- Mg2Zn3CdS2Se4 (P1), -4.5% biaxial strain in the (100) plane: r²SCAN (remark: without LO-TO splitting) highest optical phonon frequency at Γ 385 1/cm
- MgCd₂ZnTe₄ (P4̄2m): r²SCAN (remark: without LO-TO splitting) highest optical phonon frequency at Γ 253 1/cm
- ordered Mg₀.₄Cd₀.₆S (R3m), +1.5% biaxial strain in the (0001) plane: r²SCAN (remark: without LO-TO splitting) highest optical phonon frequency at Γ 386 1/cm
- ordered Cd₀.₅Zn₀.₅Te (Pmm2), +1% biaxial strain in the (001) plane: r²SCAN (remark: without LO-TO splitting) highest optical phonon frequency at Γ 184 1/cm
- Ta₄Au (I4/m), +1% biaxial strain in the (110) plane: EAM (force field) (remark: without LO-TO splitting) highest optical phonon frequency at Γ 148 1/cm
- tetragonal ZrOS: GGA-PBEsol (remark: without LO-TO splitting) highest optical phonon frequency at Γ 567 1/cm
- PtNiGe₂Si₂ (R3̄m), +2.4% uniaxial strain along [0001], other dimensions held: GGA-PBEsol (remark: without LO-TO splitting) highest optical phonon frequency at Γ 280 1/cm
- MoSeTe (P-3m1): rVV10 (remark: without LO-TO splitting) highest optical phonon frequency at Γ 263 1/cm
- Sr₂SeH₂ (I4/mmm), on the lattice of Sr2TeH2: GGA-PBEsol (remark: without LO-TO splitting) highest optical phonon frequency at Γ 859 1/cm
- BiMoN3 (Cmcm): GGA-PBEsol (remark: without LO-TO splitting) highest optical phonon frequency at Γ 865 1/cm
- NaGeSb (P6₃mc): PET-OMat-S (machine-learned potential) (remark: without LO-TO splitting) highest optical phonon frequency at Γ 218 1/cm
- OsCu5 (Cmmm), on the lattice of OsPt5: r²SCAN (remark: without LO-TO splitting) highest optical phonon frequency at Γ 145 1/cm
- Pb₂Hg₄Se₃S₃ (P1): GGA-PBEsol (remark: doubtful: it relaxed to a cell whose proportions differ from the given one's by over 8%; without LO-TO splitting) highest optical phonon frequency at Γ 270 1/cm
- galena (PbS), +0.5% uniaxial strain along [110]: MACE-MPA-0 (machine-learned potential) (remark: without LO-TO splitting) highest optical phonon frequency at Γ 26 1/cm [experiment: unstrained PbS (Fm-3m): highest zone-centre phonon = 65 cm⁻¹ (at 300 K)]
- NbFeNiSi2 (I-4m2): optPBE-vdW (remark: without LO-TO splitting) highest optical phonon frequency at Γ 528 1/cm
- OsAu₅ (Cmmm): HSE (remark: without LO-TO splitting) highest optical phonon frequency at Γ 159 1/cm